{"compound": "Ni8 V1", "space_group": "I4/mmm, no. 139", "method": "rev-vdW-DF2", "remark": "doubtful: it includes the strain energy of another functional's geometry", "formation energy per atom [eV atom⁻¹]": -0.13}
{"compound": "Cu2 Ge1 S1 Te3 Zn1", "space_group": "Amm2, no. 38", "system": "at 6 GPa", "method": "r2SCAN", "lattice parameter a [Å]": 8.154, "b lattice parameter [Å]": 8.034, "c-axis lattice parameter [Å]": 11.19, "ρ [g/cm3]": 6.160, "average nearest-neighbor distance [Å]": 2.339, "shortest bond length from S to its first coordination sphere [Å]": 2.198}
{"compound": "ordered Mg0.25Zn0.75Se0.25Te0.75", "space_group": "R3m, no. 160", "system": "on the lattice of MgCd3SeTe3", "method": "B1WC", "calculated smallest direct gap [eV]": 1.637}
{"compound": "As1 Ca2 I1", "space_group": "P3m1, no. 156", "system": "+2.25% shear strain between [0001] and [1-100]", "method": "PBEsol+D3(BJ)+SOC", "remark": "doubtful", "reciprocal of the direction-averaged inverse hole effective mass [m₀]": 0.963}
{"compound": "Al3 Zn3 Zr2", "space_group": "Pmmm, no. 47", "method": "GAM", "formation energy per atom [eV atom⁻¹]": -0.39}
{"compound": "ordered Hf1.5Zr0.5O", "space_group": "C2/m, no. 12", "method": "SevenNet-0 (machine-learned potential)", "cell volume per atom [Å^3/atom]": 15.8}
{"compound": "Heusler Co2FeSi", "observed": "ordered moment 2.6 μB (L2_1 full Heusler, for Fe, 300 K, XMCD at L2)", "method": "optB88-vdW", "density of states N(E) averaged over approximately EF ± 0.4 eV [states/eV per atom]": 1.195, "spin polarisation in the vicinity of the Fermi level [%]": -68.86, "maximum site-projected spin moment [Bohr magnetons]": 2.618}
{"compound": "BaPbZr2O6", "space_group": "Amm2", "method": "PBEsol+U", "remark": "doubtful", "CBM effective mass [m₀]": 0.67}
{"compound": "CoPtNi2Si4", "space_group": "I4mm", "system": "+2.4% biaxial strain in the (001) plane, other dimensions held", "method": "HISS", "density of states N(E) averaged over approximately EF ± 0.2 eV [states/eV per atom]": 0.179, "energy difference ΔE with respect to the unstrained lattice [meV per atom]": 18.96, "direction-averaged in-plane stress σip (positive for tension) [GPa]": 10.36}
{"compound": "Ga3 Hf2", "space_group": "Cmcm, no. 63", "method": "r2SCAN", "reflectance at 589 nm [%]": 48.17, "n at 589 nm": 3.680, "n at 193 nm": 1.495, "extinction coefficient at 193 nm": 2.754}
{"compound": "Mn1 Pd4 Sc1", "space_group": "F-43m, no. 216", "method": "r2SCAN", "formation energy per atom [eV atom⁻¹]": -0.49}
{"compound": "Cs1 Cu2 P1", "space_group": "I41/amd, no. 141", "method": "WC", "cell volume per atom [Å^3/atom]": 28.9}